HSEsol predicts that P substituting for S in a sheet of WS2 (1 in 24) (remark: doubtful: the step to a band edge, which was taken from another method's bands, may not hold here) has a calculated energy gap between occupied and unoccupied states of 0.282 eV.
LAK gives a (11-20) slab of ordered PbS0.5Se0.5 [R-3m] (4.3 Å thick film) a VBM depth below vacuum of 4.97 eV.
PBEsol predicts that ordered RbO3I0.5Br0.5 [R3m] has a bulk modulus K of 21 GPa.
BLYP gives a (001) slab of rock-salt NiH (7.4 Å thick film) (remark: doubtful) a N(E) within ~0.2 eV of EF of 0.566 states/eV per atom.
PBEsol gives the neutral point defect V_Ca in CdCaO2 [P-4m2] (32 atoms per supercell) a mean radial shift ⟨Δr⟩ of the defect's first neighbours (negative if inward) of 0.282 Å and a maximum displacement of a host atom from its unrelaxed position of 0.309 Å.
revPBE+D3 gives a (11-20) slab of Zn2PI [P3m1] (8.1 Å thick film) an EA of 3.23 eV.
PBE predicts that a (001) film of FeCo3 (about 8 Å thick ({111} on the underlying cubic axes), with Cu for the outermost Fe) has a calculated electronic band gap of 0.00 eV.
AM05 gives the (11-20) surface of CuNbO3 [R-3c] (7.7 Å film) (remark: doubtful: it includes the strain energy of another functional's geometry) a surface energy of 1.00 J/m².
PBE+D3 gives InSb a mean atomic volume of 36.0 Å³/atom. When it is measured, the volume is 33.98 Å³/atom (diffraction).
PBE gives a (11-20) slab of LiBiO3 [R-3c] (8.1 Å thick film) a VBM depth below vacuum of 7.30 eV.
r²SCAN predicts that Zn2ScInAl2O8 [C2/m] has a mean atomic volume of 10.8 Å³/atom.
r²SCAN gives a (11-20) slab of hexagonal close-packed Re (5.5 Å thick film) a N(E) within ~0.2 eV of EF of 0.893 states/eV per atom.
PBEsol predicts that ordered Si1.5Ge1.5N4 [Pm] has a calculated widest DOS gap near the Fermi level EF of 3.148 eV and a calculated energy gap between occupied and unoccupied states of 3.148 eV.
PBE predicts that F substituting for N in LaNiBN [P4/nmm] (25% F) has a N(E) within ~0.4 eV of EF of 0.475 states/eV per atom.
PBEsol predicts that the (010) surface of BiSI [Pnma] (8.3 Å film) has a surface energy of 0.37 J/m².
PET-OMAD-S (machine-learned potential) predicts that a (010) slab of NbMo5 [Cmmm] (6.7 Å thick film) has a surface energy of 2.93 J/m².
PBEsol predicts that the (010) surface of Ru2PAs [Pmc21] (13.0 Å film) (remark: doubtful: it includes the strain energy of another functional's geometry) has a surface energy of 2.28 J/m².
RPBE predicts that SrCdSnH2 [P3m1] (remark: without LO-TO splitting) has a highest phonon wavenumber at q = 0 (without LO–TO splitting) of 1281 cm⁻¹.
AM05 gives ordered Sn0.2Si0.3Ge0.5 [P3m1] (remark: doubtful: it includes the strain energy of another functional's geometry) a formation energy from the elements of 0.09 eV/atom.
HSE06@PBE predicts that the (010) surface of Au2O3 [Fdd2] (6.4 Å film) has a calculated Eg^dir of 1.204 eV.
PBE gives Pd2Si [P-62m] a N(E) within ~0.4 eV of EF of 0.205 states/eV per atom.
rSCAN predicts that CsRb2Sn3Br9 [P-3m1] (remark: doubtful: it includes the strain energy of another functional's geometry) has a mixing energy relative to CsSnBr3 and RbSnBr3 in the Pm-3m structure of -0.392 meV per atom.
r2SCAN+rVV10 gives H2CrO2 [Cmc2_1] (remark: not the ground state) a magnetic moment of 0.80 μ_B/atom.
PBEsol gives Lu2InSbO6 [R3] a direction-averaged optical dielectric constant of 5.385, a direction-averaged n(0) of 2.321 and a linear birefringence (e-ray index minus o-ray index) of -0.086.